First-principles data

Ti5As2S (space group Pbam)
functional: r2SCAN+rVV10
theoretical band gap: 0.00 eV

Mn2Fe4GeGa (space group Amm2)
functional: MS-PBEl
density of states within about 0.4 eV of the Fermi level: 0.639 states/eV per atom
spin polarisation near the Fermi level: 17.89 %
largest spin moment on one atom: 2.470 μB

Cs2GeBr4ClI (space group I4mm)
functional: DFT-PBEsol
bulk modulus: 11 GPa

K2NaP (space group P6_3mc)
functional: SevenNet-0 (machine-learned potential)
remark: doubtful: the cell and its end members may not have kept one structure
energy of mixing from Na3P and K3P in the P63/mmc structure: 40.95 meV/atom

ilmenite-type CaSnO3, S at the O position (S_{O}), on 1 of 24 sublattice sites
functional: DFT (LDA)
theoretical widest gap near the Fermi level: 2.591 eV
theoretical gap between filled and empty levels: 2.591 eV
measured: undoped CaSnO3 (R-3): band gap = 4.4 eV (powder, optical absorption)

LaIr2B2C (100) surface (space group I4/mmm), film 3.8 angstroms in thickness
functional: MACE-MPA-0 (machine-learned potential)
surface energy: 1.86 J/m2

KLaTi2O6 (space group Amm2), S at the O position (S_{O}) (site 3 of 3), on 1 of 24 sublattice sites
functional: GW (G0W0 from r2SCAN)
theoretical widest gap near the Fermi level: 3.657 eV
theoretical gap between filled and empty levels: 3.657 eV

NbCo2Al3 (space group P4/mmm), Zn at the Al position (Zn_{Al}) (8-fold site), on 1 of 12 sublattice sites
functional: TM
density of states within about 0.4 eV of the Fermi level: 0.488 states/eV per atom

Sr2Zn6Ga3 (space group P-62m), (10-10) surface, 13.3 Å film
functional: DFT-PBEsol
density of states within about 0.2 eV of the Fermi level: 0.428 states/eV per atom

C54 TiSi2 (110) surface, film 6.2 angstroms in thickness
functional: rMS-RPBEl
remark: doubtful: it includes the strain energy of another functional's geometry
surface energy: 2.05 J/m2

Ba3CrO5 (space group I4/mcm), neutral O vacancy (next to 6 Ba), 36-atom cell
functional: DFT-PBEsol
net spin moment of the cell: 10 μB
largest spin moment on one atom: 1.674 μB

Hf4SnAsN2 (space group P-6m2), Zr at the Hf position (Zr_{Hf}) (site 2 of 2), on 1 of 16 sublattice sites
functional: DFT (LDA)
remark: doubtful
density of states within about 0.4 eV of the Fermi level: 0.381 states/eV per atom

KBiTe2 (space group R-3m), (11-20) surface, 4.5 Å film
functional: MACE-MPA-0 (machine-learned potential)
surface energy: 0.21 J/m2

PtIn6 (space group P4/mmm)
functional: AM05
density of states within about 0.4 eV of the Fermi level: 0.475 states/eV per atom

Sr2Ag (100) surface (space group Pnma), film 8.8 angstroms in thickness
functional: rev-vdW-DF2
work function: 2.71 eV

Pd2B (010) surface (space group Pnnm), film 12.7 angstroms in thickness
functional: DFT-PBEsol
theoretical band gap: 0.00 eV

Co2PtNi2Al5 (space group P4/mmm), (110) surface, 8.0 Å film
functional: MACE-MPA-0 (machine-learned potential)
surface energy: 1.57 J/m2

LaZr4Se8 (space group R-3m), Hf substituting for Zr (site 2 of 2), 1 in 16
functional: PET-OMat-S (machine-learned potential)
substitution energy: 0.13 eV

V2MnPd6 (001) surface (space group C2/m), film 7.7 angstroms in thickness
functional: TM
density of states within about 0.2 eV of the Fermi level: 0.869 states/eV per atom
spin polarisation near the Fermi level: 14.85 %
largest spin moment on one atom: 3.920 μB

HgZn2S2Se (space group P3m1), Al at the Hg position (Al_{Hg}), on 1 of 4 sublattice sites
functional: DFT-HSE06
theoretical widest gap near the Fermi level: 1.738 eV
theoretical gap between filled and empty levels: 0.000 eV

CsHgFCl2 (010) surface (space group P2_1/m), film 4.5 angstroms in thickness
functional: DFT-HSE06
remark: doubtful: the cells may differ in a second way, such as a distortion that only some of them made, so their differences needn't come from the stated change
theoretical smallest direct gap: 4.954 eV

CuInSiO4 (space group Imma), Bi at the Si position (Bi_{Si}), on 1 of 6 sublattice sites
functional: DFT-HSE06
substitution energy: 5.07 eV

AuInSn (space group F-43m)
functional: DFT-PBEsol
remark: doubtful
density of states within about 0.4 eV of the Fermi level: 0.328 states/eV per atom

AgCuGa4 (space group P4/mmm)
functional: DFT-r2SCAN
lattice constant a: 4.087 Å
lattice constant c: 6.281 Å